{"compound": "Cs2PtTe2 (cesium platinum telluride)", "space_group": "Immm, no. 71", "method": "rev-vdW-DF2", "theoretical direct gap Eg^dir [eV]": 1.43}
{"compound": "orthorhombic InS", "space_group": "Pnnm, no. 58", "method": "HSE06 hybrid DFT", "theoretical direct gap Eg^dir [eV]": 2.42, "measured": "smallest direct gap 2.58 eV (orthorhombic, single crystal, 10 K, optical absorption)"}
{"compound": "PbHg2Cl8 (lead mercury chloride)", "space_group": "C2/m, no. 12", "method": "HSE06+D3", "theoretical direct gap Eg^dir [eV]": 2.40, "density ρ [g/cm^3]": 4.89, "ΔE vs. competing phases [meV/atom]": 92}
{"compound": "rhombohedral LaWN3", "method": "HSE06 hybrid DFT", "theoretical direct gap Eg^dir [eV]": 2.21, "measured": "smallest direct gap 2.2 eV (powder)"}
{"compound": "Li3ErCl6 (lithium erbium chloride)", "space_group": "P321, no. 150", "method": "HSE06 hybrid DFT", "remark": "4f levels left out", "theoretical direct gap Eg^dir [eV]": 6.65}
{"compound": "ReSbO6", "space_group": "R-3, no. 148", "method": "HSE06 hybrid DFT", "theoretical direct gap Eg^dir [eV]": 3.47}
{"compound": "CsLi3F4 (cesium lithium fluoride)", "space_group": "P-62c, no. 190", "method": "r2SCAN meta-GGA", "theoretical direct gap Eg^dir [eV]": 6.90}
{"compound": "CoAuO2", "space_group": "P63/mmc", "method": "HSE06 hybrid DFT", "theoretical direct gap Eg^dir [eV]": 2.43}